## PtPd2NiSi4 [Pm]
PET-OMat-S (machine-learned potential) results
bulk modulus: 153 GPa

## Ge<sub>3</sub>Si<sub>2</sub>Sn [P3m1], Bi replacing Si (site 2 of 2), on 1 of 8 sublattice sites
PBEsol results
remark: doubtful: it includes the strain energy of another functional's geometry
substitution energy: 0.80 eV

## CaO<sub>6</sub>Zn<sub>5</sub> [P3m1], neutral O vacancy (site 2 of 6), supercell size: 36 atoms, reference: pure elements
r2SCAN+D3(BJ)-ATM results
remark: doubtful: it includes the strain energy of another functional's geometry
defect formation energy: 4.34 eV

## IrSSb(110) surface [Pmn2<sub>1</sub>], 12.1 Å thick film
LDA results
surface energy: 1.21 J/m²

## AuIrMn<sub>2</sub>(110) surface [P4/mmm], 4.0 Å thick film
PBE results
remark: not the ground state
calculated band gap: 0.00 eV

## Bi<sub>2</sub>Ga<sub>3</sub>P(100) surface [Imm2], 4.2 Å thick film
r2SCAN+SOC results
electron affinity: 3.62 eV

## GaAlIn2O6 [Pm]
PBE+D3(BJ) results
remark: doubtful: it includes the strain energy of another functional's geometry
energy of formation: -1.86 eV per atom

## NaLaBiI [P4/mmm], neutral Bi vacancy, 32-atom cell, from the pure elements
MACE-MPA-0+D3(BJ) (machine-learned potential) results
defect formation energy: 2.64 eV

## delta-WN [P-6m2], (11-20) surface, 8.5 Å film
PET-MAD-S 1.6 (machine-learned potential) results
surface energy: 1.88 J/m²

## Al<sub>2</sub>GaInN<sub>4</sub> [I-4], Zn replacing Al (site 2 of 2), on 1 of 8 sublattice sites
PBE+D3(BJ) results
remark: doubtful
net spin moment of the cell: 0.388 μB
largest spin moment on one atom: 0.087 μB

## PtS<sub>2</sub>Se<sub>2</sub>Zr [Pm], freestanding sheet, 2-layer slab
rev-vdW-DF2 results
remark: doubtful
mean electron mass: 0.43 electron masses

## O<sub>4</sub>PtRh [Cmmm]
PBEsol results
lattice constant a: 6.337 Å
lattice constant b: 6.379 Å
lattice constant c: 3.128 Å
density: 9.506 g/cm³
mean distance to the nearest neighbour: 1.960 Å
shortest distance between two atoms: 1.957 Å

## Se [P3<sub>1</sub>21]
PBE+D4 results
volume: 24.3 Å³ per atom
experimental value: volume 27.10 Å³/atom (diffraction)

## 1T-HfS2 [P-3m1], neutral Hf interstitial, under -3% of biaxial strain in the (0001) plane, 27-atom cell, Hf-rich
PBE+D3(BJ) results
defect formation energy: -1.54 eV

## zinc-blende ZnS [F-43m]
PBEsol+D3(BJ) results
calculated smallest direct gap: 2.077 eV
experimental value: band gap 3.54 eV (zincblende, 300 K, direct)

## HfMoSi [Pnma]
PBEsol results
energy of formation: -0.75 eV per atom

## AlO<sub>3</sub>Sc [R32]
PW91 results
energy of formation: -3.40 eV per atom

## HfSe<sub>2</sub>(001) surface [P2<sub>1</sub>/c], 13.2 Å thick film
RPBE results
electron affinity: 4.23 eV

## Ti2CoAuGe2 [Pmn21], (100) surface, 3.8 Å film
PBEsol results
electron affinity: 4.48 eV

## CNb [P6<sub>3</sub>/mmc], neutral H interstitial, 36-atom host supercell
PBE results
density of states within about 0.4 eV of the Fermi level: 0.452 states/eV per atom

## zinc-blende GaN [F-43m], (110) surface, 8.0 Å film
PBEsol results
surface energy: 1.95 J/m²

## N<sub>2</sub>NbV [Pmm2], neutral vanadium-on-Nb antisite, supercell size: 32 atoms, reference: pure elements
MACE-MPA-0 (machine-learned potential) results
defect formation energy: 0.12 eV

## AlAs<sub>2</sub>Ga [Cm]
PBEsol results
volume: 22.8 Å³ per atom

## AgIO<sub>4</sub>(110) surface [I-42m], 3.7 Å thick film
PBE results
mean distance to the nearest neighbour: 1.882 Å
distance between the film's outermost nuclei: 2.918 Å
shortest distance between two atoms: 1.797 Å

## In3Ga3Se4Te2 [Cm]
PBE+D3(BJ) results
mean spacing of the layers: 8.311 Å

## AsGa<sub>2</sub>InP<sub>2</sub>(010) surface [Cm], 6.0 Å thick film
HSE06@PBE results
ionization potential: 5.65 eV

## P<sub>2</sub>Te<sub>4</sub>Ti<sub>3</sub>Zr, neutral Ti vacancy (site 2 of 3) in a sheet, 20-atom host supercell
LDA results
density of states within about 0.4 eV of the Fermi level: 0.522 states/eV per atom

## AlAsGaP(11-20) surface [P3m1], 7.9 Å thick film
LDA results
ionization potential: 5.53 eV

## Y2TaNbO8 [P1]
PBE results
energy of mixing from YNbO4 and YTaO4 in the P21 structure: 0.728 meV/atom

## CuPt-ordered AsIn<sub>2</sub>Sb
r2SCAN results
remark: doubtful: it includes the strain energy of another functional's geometry
energy of formation: -0.29 eV per atom

## PbSi2Ge3 [P3m1]
PBE results
density of states within about 0.4 eV of the Fermi level: 0.159 states/eV per atom

## NaTaN2 [R-3m], (11-20) surface, 6.2 Å film
r2SCAN results
electron affinity: 2.16 eV